hexagonal ZrMoSe₄ (No. 187) (on the lattice of ZrMoS4) was studied in DFT-PBE, where its DOS within ~0.2 eV of EF equals 0.247 states/eV per atom.
Experimentally, NbN (hexagonal epsilon-NbN, P63/mmc) has a shear modulus of 200.5 GPa (ceramic, 300 K, ultrasonic interferometry) and a Poisson's ratio of 0.272 (ceramic, 300 K, ultrasonic interferometry). Experimentally, NbN (ε, hexagonal, P63/mmc) has a Young's modulus of 483.4 GPa. NbN (P63mc) was studied in DFT-PBE, where its DOS within ~0.2 eV of EF equals 0.298 states/eV per atom, its avg. Fermi velocity vF equals 3.185 10⁵ m/s, its Hill shear modulus equals 48.18 GPa, its E_VRH equals 134.9 GPa, its relative energy vs. the P63/mmc polymorph equals 360.6 meV/atom and its Poisson's ratio (Hill) equals 0.400.
Within LAK, PbGe2Si7 (R3m) is found to have a DOS within ~0.2 eV of EF of 0.065 states/eV per atom.
cubic SrIr₂ (No. 227) (-3.6% uniaxial strain along [111]) was studied in optB88-vdW (remark: doubtful: the average over energy may be far from the value at the Fermi level itself, and can even change the other way), where its DOS within ~0.2 eV of EF equals 1.018 states/eV per atom.
B2 RuSi (-1.5% uniaxial strain along [001]) was studied in DFT-PBEsol (remark: doubtful), where its DOS within ~0.2 eV of EF equals 0.123 states/eV per atom.
trigonal HfZrTiN₃ (No. 156) (+2.4% biaxial strain in the (0001) plane, other dimensions held) was studied in optB88-vdW, where its DOS within ~0.2 eV of EF equals 0.380 states/eV per atom.
Within LAK, hexagonal Ni₂Ge (No. 194) is found to have a DOS within ~0.2 eV of EF of 0.565 states/eV per atom.
Within DFT-PBEsol, orthorhombic CoPdB (No. 69) (on the lattice of CoNiB) is found to have a DOS within ~0.2 eV of EF of 0.611 states/eV per atom, an electron spin polarization in an energy window around EF of -8.89 % and a maximum spin magnetic moment on a single atom of 0.416 μB.
Within PW91, monoclinic Cu₇In₃ (No. 5) (-1% uniaxial strain along [010]) is found to have a DOS within ~0.2 eV of EF of 0.264 states/eV per atom.
NiAs-type MoN (No. 194) was studied in DFT-r2SCAN, where its DOS within ~0.2 eV of EF equals 0.447 states/eV per atom and its avg. Fermi velocity vF equals 7.370 10⁵ m/s.
hexagonal Ga₂NP (No. 187) was studied in optB88-vdW (remark: doubtful), where its DOS within ~0.2 eV of EF equals 0.093 states/eV per atom.
hexagonal GdRh₅ (No. 191) (on the lattice of GdCo5) was studied in DFT-PBEsol, where its DOS within ~0.2 eV of EF equals 0.882 states/eV per atom and its electron spin polarization in an energy window around EF equals 2.96 %.
trigonal TaPF (No. 156) was studied in DFT (LDA), where its DOS within ~0.2 eV of EF equals 0.657 states/eV per atom and its avg. Fermi velocity vF equals 3.690 10⁵ m/s.
HfRu2N3 (P-3m1) was studied in DFT (LDA), where its DOS within ~0.2 eV of EF equals 0.616 states/eV per atom.
O3-NaVS₂ (No. 166) was studied in DFT (LDA) (remark: not the ground state), where its DOS within ~0.2 eV of EF equals 1.093 states/eV per atom, its avg. Fermi velocity vF equals 0.898 10⁵ m/s and its maximum spin magnetic moment on a single atom equals 1.728 μB.
rhombohedral Hf₂Ta₃N₅ (No. 166) (on the lattice of Hf2W3N5) was studied in RPBE, where its DOS within ~0.2 eV of EF equals 0.355 states/eV per atom.